Simulation summary

[WC] Zn2NiCoZr2Sc2 (space group No. 107) (remark: doubtful: it includes the strain energy of another functional's geometry): mixing energy relative to ScZrCoZn and ScZrNiZn in the P4mm structure = -6.693 meV per atom
[HSEsol] CoC2N2S2 (space group No. 12), at 2 GPa: calculated band gap = 2.44 eV; vs measured: CoC2N2S2 (C2/m) at ambient pressure: band gap = 3.2 eV (powder, diffuse reflectance)
[DFT (LDA)] Cs4AgI3 (space group Cmmm), at 8 GPa: cell volume per atom = 36.0 Å³ per atom
[DFT (PBEsol)] Nb3HfTa4C4 (space group No. 1): average nearest-neighbor distance around Hf (CN = 3) = 2.247 Å
[DFT (r2SCAN)] FeB (space group No. 63): electronic DOS in a window of about ±0.2 eV centered on the Fermi energy = 0.469 states/eV per atom, mean carrier speed at the Fermi energy = 3.872 10⁵ m/s, spin polarization near the Fermi level = -48.77 %, maximum atom-resolved spin moment = 2.052 μ_B; vs measured: FeB (Pnma): ordered moment = 1.1 μB (for Fe, 4 K, magnetisation)
[PET-MAD-S 1.6 (machine-learned potential)] Rh4TiMg3 (space group No. 166): G_VRH = 78.95 GPa, E_VRH = 199.1 GPa, C11 = 242.8 GPa, C12 = 86.66 GPa, C13 = 87.44 GPa, C33 = 240.1 GPa
[r2SCAN+SOC] Al3IrWTi (space group No. 38) (remark: doubtful: it includes the strain energy of another functional's geometry): heat of formation = -0.48 eV per atom
[PET-OMAD-S (machine-learned potential)] ordered Mg0.125Cd0.875S0.125Se0.875 (space group No. 156): heat of formation = -0.65 eV per atom
[DFT (PBEsol)] NaN3 (space group No. 166) (remark: without LO-TO splitting): highest optical phonon frequency at Γ = 2213 cm-1
[PET-OMat-S (machine-learned potential)] Zn2PtY3 (space group No. 164) (remark: without LO-TO splitting): highest optical phonon frequency at Γ = 166 cm-1
[PBEsol+D3(BJ)] ZnNaCsO2 (space group No. 15): heat of formation = -1.56 eV per atom
[HSE12s] InCoIrSc (space group No. 119): electronic DOS in a window of about ±0.4 eV centered on the Fermi energy = 0.259 states/eV per atom
[DFT (PBEsol)] ordered In0.25Ga0.5Al0.25Sb (space group No. 82): G_VRH = 27.66 GPa, E_VRH = 70.04 GPa, C11 = 75.90 GPa, C12 = 37.21 GPa, C13 = 37.02 GPa
[DFT (r2SCAN)] ordered CdS0.6Se0.4 (space group No. 119), -1% uniaxial strain along [001]: calculated band gap = 1.28 eV
[rVV10] Li2H6PtO6 (space group No. 147), -2.25% biaxial strain in the (0001) plane, other dimensions held: E(ε) − E(0) = 3.374 meV per atom, ⟨σ_∥⟩ (tension positive) = -3.382 GPa
[PET-MAD-S 1.6 (machine-learned potential)] WV2Ta3 (space group No. 65): cell volume per atom = 16.3 Å³ per atom
[DFT (PBEsol)] PbK2Cl6 (space group No. 164): cell volume per atom = 29.1 Å³ per atom
[MACE-MPA-0 (machine-learned potential)] ordered NaGa0.5Al0.5O2 (space group No. 82): lowest optical-branch frequency at the BZ center (negative for an imaginary mode) = 137.0 cm-1
[hybrid DFT (HSE06)] sulvanite-type TaCu3Te4: calculated band gap = 1.81 eV
[HSE06+D3(BJ)] Al4O4I3Br (space group Cm), on the lattice of Sc4O4I3Br: calculated band gap = 2.81 eV
[PET-MAD-S 1.6 (machine-learned potential)] W2Nb2CN3 (space group No. 156): cell volume per atom = 10.6 Å³ per atom
[PET-MAD-S 1.6+D3(BJ) (machine-learned potential)] AgNCO (space group No. 11), -1.5% uniaxial strain along [100]: cell volume per atom = 13.9 Å³ per atom; vs measured: unstrained AgNCO (P21/m): volume = 14.89 Å³/atom (diffraction)
[DFT (PBEsol)] NaInO2 (space group I-42d) (remark: doubtful: it relaxed to a cell whose proportions differ from the given one's by over 8%): lowest optical-branch frequency at the BZ center (negative for an imaginary mode) = 143.3 cm-1, direction-averaged optical dielectric constant = 3.800, directionally averaged long-wavelength refractive index = 1.949
[PET-OMat-S (machine-learned potential)] ZnMoNbTi (space group No. 99), -3% uniaxial strain along [001] (remark: without LO-TO splitting): highest optical phonon frequency at Γ = 273 cm-1